Computed values

[PET-MAD-S 1.6 (machine-learned potential)] Sr2Pb2Bi2AsCl3 (Cm): Debye temperature from elastic constants = 135.9 K
[DFT (PBE)] titanium molybdenum silicide (Ti3MoSi8) (C2): a-axis length = 7.987 angstrom, lattice constant b = 13.57 angstrom, c lattice constant = 3.521 angstrom
[vdW-DF2] AuCu3-type LaBi3: formation energy per atom = -0.4 eV atom⁻¹
[hybrid DFT (HSE06)] YTaO4 (yttrium tantalate) (Cmmm): calculated electronic band gap = 4.2 eV; vs experiment: YTaO4 (P2/c): optical gap 5.1 eV (at an unstated temperature, from absorption and luminescence, on a powder)
[DFT (PBEsol)] Co-Pd compound CoPd (R-3m), (10-10)-oriented surface, 5.3 Å slab: avg. NN distance rNN = 2.452 angstrom, slab thickness d between the centres of the outermost atoms = 4.644 angstrom, shortest interatomic distance d_min = 2.367 angstrom
[HSE06@PBE] ordered In0.5Al0.5N (P3m1), (11-20)-oriented surface, 5.0 Å slab: E_vac − E_CBM = 4.2 eV
[hybrid DFT (HSE06)] manganese zinc sulfide (MnZnS2) (P3m1), (11-20)-oriented surface, 5.8 Å slab (remark: not the ground state): calculated electronic band gap = 2.8 eV
[DFT (PBE)] Rb4Al3GaO8 (P-4m2) (remark: doubtful: it includes the strain energy of another functional's geometry): energy relative to the composition-weighted average of RbAlO2 and RbGaO2 in their Fd-3m forms = 0.011 meV/atom